Computed values

WSeTe, sheet, +3% biaxial strain in its plane
functional: r2SCAN meta-GGA
remark: doubtful
EA: 3.78 eV

ordered Hf₀.₉Zr₀.₁ (P6̄m2)
functional: AM05
near-Fermi-level density of states (DOS, window half-width ≈ 0.2 eV): 0.751 states/eV per atom

GeBiSbS₄ (I4̄m2)
functional: DFT (PBEsol)
formation enthalpy: -0.23 eV atom⁻¹

BaCaCr2O6 (P4/mmm), no spin
functional: PBEsol+U
near-Fermi-level density of states (DOS, window half-width ≈ 0.2 eV): 0.596 states/eV per atom

ordered InP₀.₈As₀.₂ (Imm2)
functional: DFT (PBE)
calculated VBM–CBM gap: 0.19 eV

cubic BaZrO₃
functional: DFT (PBEsol)
remark: doubtful
harmonic average of the effective mass of holes over crystal directions: 1.272 mₑ

rock-salt HfN (Fm3̄m), +1.2% biaxial strain in the (001) plane
functional: optB88-vdW
near-Fermi-level density of states (DOS, window half-width ≈ 0.2 eV): 0.306 states/eV per atom
⟨vF⟩: 10.84 10⁵ m/s
strain-induced change in total energy: 6.658 meV atom⁻¹
average in-plane stress (σxx + σyy)/2 (tensile > 0): 7.436 GPa

ordered W₀.₂₅Mo₀.₇₅N (P3̄m1)
functional: DFT (PBE)
near-Fermi-level density of states (DOS, window half-width ≈ 0.2 eV): 0.373 states/eV per atom

Pd2CrO4 (Fd-3m)
functional: PBE+U
mean atomic volume: 12.2 Å³ per atom

CsNbO3 (Amm2)
functional: DFT (PBEsol)
static k value: 8.4

ordered Ga₀.₆Al₀.₄P₀.₆As₀.₄ (R3m)
functional: r2SCAN meta-GGA
remark: doubtful: it includes the strain energy of another functional's geometry
formation enthalpy: -0.56 eV atom⁻¹

VTaO₄ (Cmc2₁)
functional: r2SCAN meta-GGA
remark: doubtful
harmonic average of the effective mass of holes over crystal directions: 8.730 mₑ

rhombohedral perovskite LaGaO₃, +1.5% biaxial strain in the (0001) plane, other dimensions held
functional: DFT (PBEsol)
avg. NN distance rNN: 2.082 Å
shortest Ga nearest-neighbour distance: 2.000 Å
maximum distance from Ga to its first-shell neighbors: 2.000 Å

Sc₂YAlN₄ (Pmmm), at 5 GPa
functional: DFT (PBEsol)
lattice constant a: 3.114 Å
cell length b: 4.552 Å
lattice parameter c: 6.249 Å
density ρ: 4.908 g/cm³
avg. NN distance rNN: 2.157 Å

alpha-CsCl (Pm-3m), -0.75% biaxial strain in the (111) plane
functional: DFT (PBEsol)
calculated min. direct gap: 5.201 eV
experimental value: unstrained CsCl (Pm-3m): band gap = 8.2 eV

3C-SiC (F4̄3m), +1.5% biaxial strain in the (111) plane
functional: DFT (PBE)
mean atomic volume: 10.8 Å³ per atom
experimental value: unstrained SiC (F-43m): volume = 10.35 Å³/atom (diffraction)

Pb₆SSe₃Te₂ (P3m1)
functional: DFT (PBEsol)
VRH shear modulus G: 28.91 GPa
Hill-averaged Young's modulus: 73.02 GPa
Voigt-Reuss-Hill Poisson ratio ν_VRH: 0.263
polycrystalline longitudinal sound velocity: 3.293 km s⁻¹
aggregate shear-wave velocity VS: 1.868 km s⁻¹

CdMn₂SnO₆ (R3)
functional: MACE-MPA-0 (machine-learned potential)
mean atomic volume: 12.0 Å³ per atom

alpha-Sr2VO4 (I4/mmm), +1.5% biaxial strain in the (110) plane
functional: PET-OMat-S (machine-learned potential)
mean atomic volume: 14.1 Å³ per atom
experimental value: unstrained Sr2VO4 (I4/mmm): volume = 13.22 Å³/atom (diffraction)

HfNbSn₂O₈ (P4̄m2)
functional: DFT (PBE)
remark: doubtful
near-Fermi-level density of states (DOS, window half-width ≈ 0.4 eV): 0.249 states/eV per atom

VNbC₂ (P4/mmm), on the lattice of ZrNbC2
functional: LDA+SOC
near-Fermi-level density of states (DOS, window half-width ≈ 0.2 eV): 0.669 states/eV per atom
⟨vF⟩: 4.113 10⁵ m/s

SrRuO₃ (I4/mcm), +0.5% biaxial strain in the (001) plane
functional: DFT (PBEsol)
calculated VBM–CBM gap: 0.00 eV
experimental value: unstrained SrRuO3 (Pnma): band gap = 0 eV (a metal, no gap)

NaInBr₄ (P3m1)
functional: SevenNet-l3i5+D3(BJ) (machine-learned potential)
mean atomic volume: 27.9 Å³ per atom
experimental value: NaInBr4 (P212121): volume = 32.80 Å³/atom (diffraction)

ordered HgSe₀.₄Te₀.₆ (R3m), +3% biaxial strain in the (001) plane, other dimensions held
functional: SevenNet-l3i5 (machine-learned potential)
remark: without LO-TO splitting
highest phonon wavenumber at q = 0 (without LO–TO splitting): 142 cm-1

NaSnN (P6₃mc), -3% uniaxial strain along [0001], other dimensions held
functional: DFT (PBEsol)
static k value: 13.2

NaCl-type MgTe, started as rocksalt
functional: DFT (PBEsol)
density ρ: 4.898 g/cm³
avg. NN distance rNN: 2.953 Å
lattice constant a: 5.906 Å
smallest separation between any magnesium atom and another atom: 2.953 Å
experimental value: MgTe (wurtzite, P63mc): density = 3.85 g/cm³

In₆Se₅S, sheet
functional: r2SCAN meta-GGA
EA: 4.31 eV

LiCaHSnO₄ (P2₁)
functional: DFT (PBEsol)
me*: 0.44 mₑ

hexagonal BN, +1.5% biaxial strain in the (0001) plane
functional: DFT-LDA
remark: without LO-TO splitting
highest phonon wavenumber at q = 0 (without LO–TO splitting): 1312 cm-1
experimental value: unstrained BN (hexagonal, AA' stacking, P63/mmc): highest zone-centre phonon = 1367 cm⁻¹ (infrared spectroscopy)

ordered SnS₁.₅Se₀.₅, sheet, +3% biaxial strain in its plane
functional: DFT (PBE)
calculated min. direct gap: 1.384 eV

Ta₄Ru₂C₃N₃ (P6̄2m), -1.5% biaxial strain in the (10-10) plane
functional: PET-OMAD-S (machine-learned potential)
strain-induced change in total energy: 9.727 meV atom⁻¹
average in-plane stress (σxx + σyy)/2 (tensile > 0): -10.19 GPa

Re2WMoTe8 (Pm), at 1.5 GPa
functional: PBE+D3(BJ)
maximum distance from Te to its first-shell neighbors: 2.804 Å
volume change: -3.141 %